Computed values

Al₃NP₂ (space group P3m1), biaxially strained by +1.6% in the (112̄0) plane
functional: hybrid DFT (HSE06)
calculated minimum direct band gap: 0.659 eV

brucite MgH2O2 (space group P-3m1), -0.5% uniaxial strain along [11-20]
functional: PBE+rVV10L
cell volume per atom: 8.1 Å³/atom
observed: unstrained MgH2O2 (P-3m1): volume 8.20 Å³/atom (diffraction)

WMoRhAl5 (space group P4/mmm)
functional: DFT (PBEsol)
ρ(300 K): 63.0 μΩ cm

chalcopyrite lithium gallium ditelluride
functional: DFT (PBEsol)
stiffness matrix element C44: 18.40 GPa
Poisson's ratio (Voigt–Reuss–Hill average): 0.315
longitudinal acoustic velocity (polycrystalline average): 3.131 km s⁻¹
polycrystalline transverse sound velocity: 1.626 km s⁻¹
Debye temperature from elastic wave velocities: 175.6 K

Hf₂TaC₂N (space group P3̄m1)
functional: DFT (PBEsol)
ab-plane ρ × λ: 10.07 10⁻¹⁶ Ω m²
(ρλ)_c: 16.47 10⁻¹⁶ Ω m²
Poisson's ratio (Voigt–Reuss–Hill average): 0.216
longitudinal acoustic velocity (polycrystalline average): 6.350 km s⁻¹
polycrystalline transverse sound velocity: 3.824 km s⁻¹
Debye temperature from elastic wave velocities: 557.5 K

antifluorite Rb2Se (space group Fm-3m)
functional: hybrid DFT (HSE06)
calculated minimum direct band gap: 3.072 eV

LiPd₂Sn (space group Fm3̄m)
functional: DFT (PBEsol)
stiffness matrix element C44: 63.36 GPa
Poisson's ratio (Voigt–Reuss–Hill average): 0.409

bcc wolfram, biaxially strained by -3% in the (001) plane
functional: DFT (PBEsol)
cell volume per atom: 15.1 Å³/atom
observed: unstrained W (Im-3m): volume 15.85 Å³/atom (diffraction)

zinc-blende BP (space group F-43m), at 5 GPa
functional: DFT (PBEsol)
Poisson's ratio (Voigt–Reuss–Hill average): 0.152
longitudinal acoustic velocity (polycrystalline average): 11.58 km s⁻¹
polycrystalline transverse sound velocity: 7.417 km s⁻¹
Debye temperature from elastic wave velocities: 1084 K
observed: BP (F-43m) at ambient pressure: Poisson's ratio 0.15 (polycrystal, derived from nanoindentation modulus and X-ray bulk modulus); BP (zincblende, F-43m) at ambient pressure: Debye temperature 1025 K

2H-carborundum
functional: DFT (PBE)
cell volume per atom: 10.5 Å³/atom
observed: volume 10.34 Å³/atom (diffraction)

Ag3Sn (space group Pm-3m)
functional: WC
remark: doubtful
density of states within about 0.2 eV of the Fermi energy: 0.287 states/eV per atom

Mo₂RuCu (space group P4mm)
functional: r²SCAN+D3(BJ)
density of states within about 0.2 eV of the Fermi energy: 0.930 states/eV per atom
Fermi-surface average of v_F: 2.738 10⁵ m/s

NaAlGe (space group P4/nmm)
functional: DFT (PBEsol)
cell volume per atom: 21.1 Å³/atom
observed: volume 21.46 Å³/atom (diffraction)

WNbAlC (space group P6̄m2)
functional: DFT (PBE)
cell volume per atom: 13.9 Å³/atom

calcite LuBO3 (space group R-3c)
functional: DFT (PBEsol)
remark: without LO-TO splitting
highest optical phonon frequency at Γ: 1230 cm⁻¹

ordered Ge₀.₅Si₀.₅C (space group P6̄m2), -3% [11̄00] uniaxial strain
functional: PBE+D3
calculated energy gap: 1.65 eV